Calculated properties

N2O [Pnma] was studied in GW (G₀W₀@PBEsol), where its calculated minimum direct band gap equals 10.77 eV.
Sc2SSe2 [Immm] (-1.5% isotropic strain within the (001) plane) was studied in r²SCAN0, where its calculated minimum direct band gap equals 2.694 eV.
Within HISS, Bi2Se3 [P21/m] is found to have a calculated minimum direct band gap of 1.655 eV. Experiment gives Bi2Se3 (tetradymite, R-3m) a band gap of 0.27 eV (298 K).
Within GW (G₀W₀@PBEsol), K2GeBr4 [C2/m] (in the unit cell of K2SnBr4) is found to have a calculated minimum direct band gap of 3.967 eV.
Ag3PO4 [P-3m1] (under uniaxial strain of +0.5% in the [11-20] direction) was studied in r²SCAN, where its calculated minimum direct band gap equals 1.150 eV.
Within LDA, Mg2OS [Pmmn] is found to have a calculated minimum direct band gap of 3.106 eV.
B3As2Sb [P3m1] was studied in evGW0@r²SCAN, where its calculated minimum direct band gap equals 2.428 eV.
ZnTiO3 [R3c] (in the unit cell of ZnSnO3) was studied in WC, where its calculated minimum direct band gap equals 3.130 eV. Measurements on unstrained ZnTiO3 (R-3) find a band gap of 3.06 eV.
Within evGW0@r²SCAN, Cd3STe2 [Imm2] is found to have a calculated minimum direct band gap of 1.592 eV.
NaAgPtF6 [P312] was studied in M06-SX, where its calculated minimum direct band gap equals 4.542 eV.
AuAlSe2 [P42/m] (in the unit cell of AgAlSe2) was studied in evGW@r²SCAN, where its calculated minimum direct band gap equals 5.039 eV.
Zn3Te2Cl2 [I213] was studied in HSE06, where its calculated minimum direct band gap equals 2.537 eV and its reciprocal of the direction-averaged inverse hole effective mass equals 1.816 m_e.
RbSbF6 [Fm-3m] (in the unit cell of CsSbF6) was studied in HSE06, where its calculated minimum direct band gap equals 7.814 eV.
Within r²SCAN+SOC, fergusonite LaNbO4 [C2/c] is found to have a calculated minimum direct band gap of 4.387 eV. When LaNbO4 (C2/c) is measured, the band gap is 4.35 eV (monoclinic fergusonite, powder, UV-vis diffuse reflectance).
KBa2BiO [P4/mmm] was studied in BLYP+D3, where its calculated minimum direct band gap equals 0.342 eV.
BaPb3O4 [I4mm] was studied in r²SCAN+rVV10 (remark: doubtful: it relaxed to a cell whose proportions differ from the given one's by over 8%), where its calculated minimum direct band gap equals 2.273 eV.